According to DFT-PBE, ZnCd2Sn3O6 (space group Cm) has a formation enthalpy of -1.1 eV/atom.
At the MS2 level, V2ZrSi6 (space group C222) (remark: doubtful: it includes the strain energy of another functional's geometry) shows a formation enthalpy of -0.3 eV/atom.
At the SevenNet-0 (machine-learned potential) level, tetragonal AISe shows a formation enthalpy of -0.4 eV/atom. Measurements on it find a formation enthalpy of -241.8 kJ/mol, or -0.6265 eV/atom.
At the DFT (LDA) level, tetragonal moly disilicide (remark: doubtful: it includes the strain energy of another functional's geometry) shows a formation enthalpy of -0.5 eV/atom. Experimentally, MoSi2 (I4/mmm) has a formation enthalpy of -31.48 kcal/mol (298 K).
At the DFT-r2SCAN level, chalcopyrite copper indium disulfide shows a formation enthalpy of -0.6 eV/atom. Experimentally, CuInS2 (I-42d) has a formation enthalpy of -221.7 kJ/mol.
At the DFT-PBE level, ordered In0.6Ga0.4As0.2Sb0.8 (space group Cm) shows a formation enthalpy of -0.1 eV/atom.
According to DFT-PBE, ScZnAlO4 (space group R3m) (remark: doubtful: it includes the strain energy of another functional's geometry) has a formation enthalpy of -2.8 eV/atom.
At the PET-OMat-S (machine-learned potential) level, AlIn4B3Sb4As4 (space group Imm2) shows a formation enthalpy of 0.2 eV/atom.
At the LAK level, Au2P3 (space group C2/m) (remark: doubtful: it includes the strain energy of another functional's geometry) shows a formation enthalpy of -0.2 eV/atom. When it is measured, the formation enthalpy is -23.3 kcal/mol (298 K).
According to SevenNet-l3i5+D3(BJ) (machine-learned potential), a 2D sheet of anhydrous lithium hydroxide (space group P4/nmm) (1 layer) has a formation enthalpy of -1.5 eV/atom.
According to TPSS, ordered MgSi0.5Ge0.5O3 (space group Cm) (remark: doubtful: it includes the strain energy of another functional's geometry) has a formation enthalpy of -2.5 eV/atom.
At the DFT (LDA) level, zinc-blende gallium(III) antimonide (space group F-43m) (remark: doubtful: it includes the strain energy of another functional's geometry) shows a formation enthalpy of -0.1 eV/atom. In experiments on GaSb (F-43m), the formation enthalpy is -41.9 kJ/mol.
According to DFT-PBE, ordered Al0.5In1.5NAs (space group P3m1) has a formation enthalpy of 0.1 eV/atom.
At the DFT-PBEsol level, GeSnO4 (space group Pmn21) shows a formation enthalpy of -1.7 eV/atom.
According to optB88-vdW, ordered NbWS3.5Se0.5 (space group Pm) has a formation enthalpy of -1.1 eV/atom.
At the PET-OMAD-S (machine-learned potential) level, NbHfN2 (space group P-6m2) shows a formation enthalpy of -1.6 eV/atom.